Computed values

AgGdS2 (R-3m)
functional: PBE
calculated density: 6.24 g/cm³
energy relative to competing phases: 52 meV/atom
cohesive energy: 4.38 eV atom⁻¹

RbCoS2 (Cmcm, No. 63)
functional: r2SCAN
total magnetic moment per atom: 0.0 μB/atom

ScVRe (Imma, No. 74)
functional: r2SCAN
total magnetic moment per atom: 0.0 μB/atom

ThSe2 (Pnma, No. 62)
functional: rev-vdW-DF2
calculated density: 8.50 g/cm³
energy relative to competing phases: -70 meV/atom
experiment: density 8.5 g/cm³ (orthorhombic, 298 K)

TbNiPtGe (Pna21, No. 33)
functional: PBE
mean atomic volume: 18 Å³ per atom

CaTh3O6 (R-3m, No. 166)
functional: r2SCAN
mean atomic volume: 17 Å³ per atom

Ta3BeB5 (R32, No. 155)
functional: r2SCAN
formation energy: -0.7 eV atom⁻¹

K5TlP2S (Imm2, No. 44), gap: HSE06
functional: the Bethe-Salpeter equation (on r²SCAN's bands)
lowest singlet exciton binding energy from the Bethe–Salpeter equation: 1.018 eV
singlet–triplet exchange splitting of the lowest exciton: 176.7 meV

Li5Nd4LuSe2S8 (P1, No. 1)
functional: HSE06
remark: 4f levels left out
calculated energy gap: 3.2 eV

KTa2NbO8 (Cmcm, No. 63)
functional: r²SCAN+rVV10
total magnetic moment per atom: 0.0 μB/atom

FeSi-type AuBe
functional: r2SCAN
mean atomic volume: 13 Å³ per atom
experiment: volume 12.71 Å³/atom (diffraction)

Ca2SbF4 (R-3m, No. 166)
functional: r2SCAN
calculated smallest direct gap: 2.06 eV

Li5ON (P3m1, No. 156)
functional: HSE06
calculated energy gap: 3.0 eV

V2O3(OH)2 (C2/m)
functional: r²SCAN+rVV10
calculated density: 3.62 g/cm³
energy relative to competing phases: 50 meV/atom
cohesive energy: 5.29 eV atom⁻¹

Cd3GaSb3 (P21, No. 4)
functional: r²SCAN+rVV10
total magnetic moment per atom: 0.0 μB/atom

RbInS2 (I4/mcm, No. 140)
functional: r2SCAN
mean atomic volume: 28 Å³ per atom
experiment: RbInS2 (C2/c): volume 29.33 Å³/atom (diffraction)

CuSiO3 (Pmma, No. 51)
functional: r2SCAN
total magnetic moment per atom: 0.0 μB/atom

Ni3PtS4 (P42/m, No. 84)
functional: PBE
formation energy: -0.4 eV atom⁻¹

Hf4O5S3 (R3, No. 146)
functional: HSE06
calculated smallest direct gap: 4.64 eV

Rb2MnCrO4 (I-4, No. 82)
functional: PBE
formation energy: -1.7 eV atom⁻¹

VCl2 (C2/c, No. 15)
functional: r²SCAN+U
mean atomic volume: 22 Å³ per atom

Li3Lu3W2O12 (Ia-3d, No. 230)
functional: HSE06
mean atomic volume: 11 Å³ per atom

RbMgRu4AlAs3 (I4/mmm, No. 139)
functional: r2SCAN
total magnetic moment per atom: 0.0 μB/atom

HBO2 (Cc)
functional: r2SCAN
calculated density: 2.65 g/cm³
cohesive energy: 5.46 eV atom⁻¹
experiment: HBO2 (cubic, P-43n): density 2.486 g/cm³ (298 K)